Simulation summary

cesium lead iodide (CsPbI3) (I4/mcm) by DFT (LDA) => volume 45 Å³/atom [measured: CsPbI3 (Pnma): volume 44.51 Å³/atom (295 K, diffraction)]